DFT results

compound  symmetry  case  method  remark  result  experiment
orthorhombic Ni7Sc4Si2  Pbam  -  DFT (PBE)  -  net magnetization 0.00 μ_B/atom  -
monoclinic InSc2BN4  P2/m  -  PET-MAD-S 1.6 (machine-learned potential)  without LO-TO splitting  ω_max(Γ) 1564 cm^-1  -
ZnIn2Te4  I-4  +0.8% biaxial strain in the (001) plane  PBE+D3  -  calculated electronic band gap 0.86 eV  unstrained ZnIn2Te4 (I-4): band gap = 1.4 eV (roughly, a direct gap, at an unstated temperature, by optical absorption)
cubic AlFe3B  Pm-3m  -  DFT (PBEsol)  -  cell volume per atom 10.8 Å³ per atom  -